Calculated properties

Task: estimate the r²SCAN result for Sc8Ru2Ga (Imm2, orthorhombic).
Answer: energy of formation -0.4 eV per atom

Task: estimate the r²SCAN result for Zr2CoAs (Amm2, orthorhombic).
Answer: energy of formation -0.8 eV per atom

Q: What does r²SCAN give for Sc2RhGa (P4/mmm)?
A: The energy of formation is -0.9 eV per atom.

Task: estimate the r2SCAN+U result for RhNpRuO6 (P-31c, trigonal).
Answer: energy of formation -1.9 eV per atom

Task: estimate the r²SCAN result for Zn2InGaO5 (P6_3/mmc, hexagonal).
Answer: energy of formation -1.8 eV per atom

Q: What does r2SCAN+rVV10 give for cysteine (C3H7NO2S) (P2_12_12_1, orthorhombic)?
A: The energy of formation is -0.5 eV per atom.
When C3H7NO2S (P212121) is measured, the formation enthalpy is -534.1 kJ/mol (quoted from NIST WebBook).

Q: What does r²SCAN give for Sr3Au4P2 (C2/m, monoclinic)?
A: The energy of formation is -0.9 eV per atom.

Task: estimate the r²SCAN result for Co2PdP (Cmcm, orthorhombic).
Answer: energy of formation -0.3 eV per atom